Calculated properties

Formula  Symmetry  Method  Result
Au₃La₃Sb₄  I4̄3d  r2SCAN  formation energy -1.1 eV atom⁻¹
In4Sb3P  Pmm2  r2SCAN+rVV10  formation energy -0.2 eV atom⁻¹
Ba₂CaB₂O₆  C2/m  a hybrid's calculation of manganese's light (HSE06 ΔSCF on r2SCAN+U's structure, scaled to measurement)  Mn²⁺ photoluminescence (PL) energy 2.06 eV
Nb₆AsSeS₆  Pm  r2SCAN  mass density 5.87 g/cm³; decomposition energy (negative if stable) 68 meV per atom; cohesion energy 5.55 eV atom⁻¹; total DOS at the Fermi energy 0.28 per eV per atom